We ran DFT (PBEsol) on FeMo₁₆W₁₅ (F4̄3m, no. 216) and found that its G is 136 GPa and its Young's modulus (Y) is 354 GPa.
We ran r2SCAN meta-GGA on Pd₄CaP₃ (112) (P4/mmm, no. 123) and found that its vacuum work function is 4.26 eV.
We ran PBEsol ΔSCF, scaled to measurement on GaGd₃O₆ (Cmc2₁, no. 36) and found that its estimated energy of the first Ce³⁺ 4f–5d absorption band is 3.11 eV.
We ran r²SCAN+rVV10 on α-Sn (311) and found that its specific surface energy is 0.86 J/m2. In experiments on Sn (I41/amd), the mean surface energy is 0.68 J/m² (at the melting point).
We ran r2SCAN meta-GGA on Ti₁₅AuPb₁₆O₄₈ (I4mm, no. 107) and found that its formation energy from the elements is -2.40 eV atom⁻¹.
When Al₇MnCu₈O₁₆ (111̄) (C2/m, no. 12) is calculated with r2SCAN meta-GGA, the specific surface energy is 0.98 J/m2.
We ran r2SCAN meta-GGA on SnPb₄TeS₄ (0001) (R3m, no. 160) and found that its specific surface energy is 0.23 J/m2.
We ran r²SCAN+rVV10 on the (011) surface of orthorhombic Ba2SiO4 (Pnma) and found that its specific surface energy is 1.02 J/m2.
We ran r2SCAN meta-GGA on the (0001) surface of LiBiS2 (R-3m) and found that its specific surface energy is 0.32 J/m2.
When CsCl-type CdLa (Pm3̄m, no. 221) is calculated with r2SCAN meta-GGA, the lowest E_f (antisite pair) is 1.53 eV.
When Ga₈Ag₇LiO₁₆ (100) (P1, no. 1) is calculated with r2SCAN meta-GGA, the specific surface energy is 1.02 J/m2.
We ran a hydrogen-like model (on r²SCAN's band mass) on Si-site Ta (Ta_Si) in CdSiN₂ (Pna2₁, no. 33) (remark: a hydrogen-like estimate) and found that its depth of the deepest CTL from the closest band edge (HSE06 hybrid functional) is 0.04 eV and its HSE06 tantalum donor ionization energy is 0.04 eV.